DFT results

B2 cobalt aluminide (space group No. 221); PBEsol; lattice constant a: 2.830 angstrom; density ρ: 6.295 g cm⁻³; ⟨dNN⟩: 2.451 angstrom [observed: a = 2.86 Å, density = 6.04 g/cm³ (given as specific gravity)]
Hf2 O8 Ti1 Zr1 (space group No. 21), +3.6% biaxial strain in the (001) plane, other dimensions held; PBE (remark: doubtful); electron effective mass m*: 1.10 m_e
Al3 In3 N5 P1 (space group No. 156), -0.75% biaxial strain in the (0001) plane; r2SCAN; lattice constant a: 3.414 angstrom; c: 16.96 angstrom; density ρ: 5.103 g cm⁻³; ⟨dNN⟩: 1.999 angstrom; minimum distance from N to its nearest neighbors: 1.856 angstrom; longest N–X distance (X = first-shell neighbor): 2.192 angstrom
Hf1 O8 Zr3 (space group No. 115); vdW-DF-cx; calculated band gap Eg: 4.04 eV
monoclinic HfO2 (space group P21/c); PBEsol; mean atomic volume: 11.3 Å³/atom [observed: volume = 11.53 Å³/atom (diffraction)]
O6 Sc2 Si1 Zn1 (space group No. 14), +1.5% shear strain between [100] and [010]; PBEsol; electron effective mass m*: 2.10 m_e
Ti3SiO8 (space group C2/m), +2% biaxial strain in the (001) plane; PBEsol; mean atomic volume: 9.9 Å³/atom
Al1 Ga1 In2 O6 (space group No. 146), -1.2% uniaxial strain along [1-100]; PBE; average transverse strain: 0.383 %